Simulation summary

[rMS-RPBEl] SnCd₂HgS₄ (tin cadmium mercury sulfide) (I4̄2m, No. 121): volume per atom = 28.3 Å^3/atom
[SevenNet-0 (machine-learned potential)] MgScAlTe₄ (magnesium scandium aluminum telluride) (I4̄, No. 82), ε_[110] = +1%, uniaxial: volume per atom = 35.1 Å^3/atom
[MACE-MPA-0 (machine-learned potential)] NbMoPtNi (Pmmm): volume per atom = 14.9 Å^3/atom
[MACE-MPA-0+D3(BJ) (machine-learned potential)] GaAs₅Se₆Te₃ (P3m1, No. 156): volume per atom = 24.0 Å^3/atom
[r2SCAN meta-GGA] intermetallic TiTaNbMo₆ (P312, No. 149), under biaxial strain of +0.75% in the (0001) plane: volume per atom = 16.3 Å^3/atom
[HSE06 hybrid DFT] intermetallic Sc₂Ni₉Ga (P4/mmm, No. 123) (remark: doubtful: the cells may be in different spin or electronic states, so their differences needn't come from the stated change): volume per atom = 12.2 Å^3/atom
[DFT (PBEsol)] FeNbGe₂ (iron niobium germanide) (Pmmn, No. 59), moments aligned in the same direction: volume per atom = 14.9 Å^3/atom
[rev-vdW-DF2] SnTe₂ (tin telluride) (P6₃mc, No. 186), under biaxial strain of -3% in the (0001) plane (remark: doubtful: it relaxed to a cell whose proportions differ from the given one's by over 8%): volume per atom = 30.6 Å^3/atom
[MACE-MPA-0 (machine-learned potential)] ReCoSi (rhenium cobalt silicide) (P6̄2m, No. 189): volume per atom = 12.1 Å^3/atom
[DFT-LDA] InNi2Al (P4/mmm): volume per atom = 12.9 Å^3/atom
[DFT-LDA] Hg₂PoTe (P4/mmm, No. 123), ε_[110] = +1%, uniaxial: volume per atom = 28.0 Å^3/atom
[PET-OMAD-S+D3(BJ) (machine-learned potential)] C₁₈H₁₆O₄S₂ (P2₁/c, No. 14), P = 2 GPa: volume per atom = 8.6 Å^3/atom [observed: C18H16O4S2 (P21/c) at ambient pressure: volume = 10.39 Å³/atom (293 K, diffraction)]
[Tersoff (force field)] ZnO (zinc oxide): volume per atom = 11.8 Å^3/atom [observed: volume = 11.80 Å³/atom (diffraction)]
[r2SCAN meta-GGA] TiWCSi (R3m), -1.2% biaxial strain in the (0001) plane: volume per atom = 12.9 Å^3/atom
[BEEF-vdW] TiWV2C4 (C2/m): volume per atom = 9.7 Å^3/atom
[SevenNet-0 (machine-learned potential)] intermetallic Sr₈Ir₄Fe₃Co (R3m, No. 160): volume per atom = 33.3 Å^3/atom
[r2SCAN meta-GGA] LaTaO4 (I41/a), at 5 GPa: volume per atom = 13.6 Å^3/atom [observed: LaTaO4 (Cmc21) at ambient pressure: volume = 13.61 Å³/atom (diffraction)]
[DFT (PBEsol)] MgTi₂O₄ (magnesium titanium oxide) (Cmcm, No. 63), under biaxial strain of -3% in the (001) plane: volume per atom = 9.3 Å^3/atom
[PET-OMat-S (machine-learned potential)] Au4B (R-3m), -0.8% biaxial strain in the (0001) plane: volume per atom = 16.5 Å^3/atom
[DFT-LDA] intermetallic Fe₃GaZn₂ (P4/mmm, No. 123) (remark: doubtful: it relaxed to a cell whose proportions differ from the given one's by over 8%): volume per atom = 11.3 Å^3/atom
[rVV10] TaTe₂ (tantalum telluride) (Pa3̄, No. 205): volume per atom = 27.9 Å^3/atom [observed: TaTe2 (C2/m): volume = 26.32 Å³/atom (diffraction)]
[PET-MAD-S 1.6+D3(BJ) (machine-learned potential)] Cu₄Cd₂Ge₂SeSTe₆ (Cm, No. 8), under biaxial strain of +1.5% in the (001) plane: volume per atom = 26.7 Å^3/atom
[DFT (PBEsol)] LuAuOS (Cmme, No. 67): volume per atom = 16.6 Å^3/atom
[r2SCAN meta-GGA] Lu₂AsSb (R3̄m, No. 166): volume per atom = 25.5 Å^3/atom